Computed values

[r2SCAN+U] FeAsO₄ [P6₄22]: calculated minimum vertical gap between the valence and conduction bands = 3.35 eV
[HSE] C12H10Hg [P21/c]: calculated minimum vertical gap between the valence and conduction bands = 4.86 eV, calculated electronic band gap Eg with SOC included = 4.66 eV, calculated lowest direct bandgap including spin-orbit interaction = 4.82 eV
[HSE] Sc₂S₃O₁₂ [R3̄c]: calculated minimum vertical gap between the valence and conduction bands = 6.60 eV, calculated electronic band gap Eg with SOC included = 6.55 eV
[HSE] AuLa₂As₂O [C2/m]: calculated minimum vertical gap between the valence and conduction bands = 0.37 eV, calculated electronic band gap Eg with SOC included = 0.27 eV, calculated lowest direct bandgap including spin-orbit interaction = 0.40 eV
[HSE] WMnMg₂O₆ [P2₁/c]: calculated minimum vertical gap between the valence and conduction bands = 2.93 eV, calculated electronic band gap Eg with SOC included = 2.68 eV
[HSE] Tl₂RbSF [P2₁/m]: calculated minimum vertical gap between the valence and conduction bands = 2.47 eV, calculated electronic band gap Eg with SOC included = 1.81 eV, calculated lowest direct bandgap including spin-orbit interaction = 2.36 eV
[HSE] ordered CaBr₁.₅Cl₀.₅ [C2/m]: calculated minimum vertical gap between the valence and conduction bands = 6.01 eV, calculated electronic band gap Eg with SOC included = 5.80 eV
[HSE] Tc₂Ba₄Na₂O₁₁ [Amm2]: calculated minimum vertical gap between the valence and conduction bands = 1.47 eV
[r²SCAN] Sr2InPuO6 [P21/c]: calculated minimum vertical gap between the valence and conduction bands = 1.25 eV, calculated electronic band gap Eg with SOC included = 1.18 eV
[HSE] LiAlTeSe [Cc]: calculated minimum vertical gap between the valence and conduction bands = 3.30 eV, calculated electronic band gap Eg with SOC included = 3.15 eV, calculated lowest direct bandgap including spin-orbit interaction = 3.15 eV
[HSE] LaRhF7 [P21/c]: calculated minimum vertical gap between the valence and conduction bands = 2.39 eV
[HSE] Prussian blue analogue CdPdC₆N₆: calculated minimum vertical gap between the valence and conduction bands = 5.97 eV, calculated electronic band gap Eg with SOC included = 5.79 eV
[r2SCAN+rVV10] ThPb₃Na₂Te₆ [C2/m]: calculated minimum vertical gap between the valence and conduction bands = 2.02 eV, calculated electronic band gap Eg with SOC included = 1.22 eV
[HSE] GaTe [C2/m]: calculated minimum vertical gap between the valence and conduction bands = 1.36 eV, calculated electronic band gap Eg with SOC included = 0.43 eV, calculated lowest direct bandgap including spin-orbit interaction = 1.28 eV [lab value: GaTe (P63/mmc): smallest direct gap = 1.45 eV (film, optical transmission); GaTe (layered, C2/m): band gap = 1.8 eV (0 K)]
[HSE] CrSr₃N₄ [Pnma]: calculated minimum vertical gap between the valence and conduction bands = 2.68 eV, calculated electronic band gap Eg with SOC included = 2.68 eV
[GW (G₀W₀@r2SCAN)] SrSi₆N₈ [Imm2]: calculated minimum vertical gap between the valence and conduction bands = 5.65 eV, renormalisation factor Z at the valence-band maximum = 0.80, spectral weight of the quasiparticle peak at the CBM = 0.83, calculated electronic band gap Eg with SOC included = 5.24 eV, calculated lowest direct bandgap including spin-orbit interaction = 5.65 eV [lab value: band gap = 3.6 eV (powder, diffuse reflectance edge)]
[HSE] Be₂InO₆P [C2/c]: calculated minimum vertical gap between the valence and conduction bands = 5.18 eV, calculated electronic band gap Eg with SOC included = 5.16 eV
[HSE] GaLa₃O₆ [Cmc2₁]: calculated minimum vertical gap between the valence and conduction bands = 5.62 eV, calculated electronic band gap Eg with SOC included = 5.47 eV
[HSE] CdCu₂GeTeSe₃ [Cm]: calculated minimum vertical gap between the valence and conduction bands = 0.80 eV, calculated electronic band gap Eg with SOC included = 0.68 eV, calculated lowest direct bandgap including spin-orbit interaction = 0.68 eV
[HSE] Er₂PmTl₃Se₆ [C2/m] (remark: 4f levels left out): calculated minimum vertical gap between the valence and conduction bands = 2.10 eV, calculated electronic band gap Eg with SOC included = 1.65 eV, calculated lowest direct bandgap including spin-orbit interaction = 1.92 eV
[r2SCAN+rVV10] YNa₂RbCl₆ [R3]: calculated minimum vertical gap between the valence and conduction bands = 5.80 eV
[HSE] Ag₂SrSiSe₂S₂ [C2]: calculated minimum vertical gap between the valence and conduction bands = 1.82 eV, calculated electronic band gap Eg with SOC included = 1.37 eV
[HSE] AmAl₃CaO₇ [P2₁]: calculated minimum vertical gap between the valence and conduction bands = 3.44 eV
[HSE] Cu2FeIrO4 [P-3m1]: calculated minimum vertical gap between the valence and conduction bands = 1.58 eV, calculated electronic band gap Eg with SOC included = 1.43 eV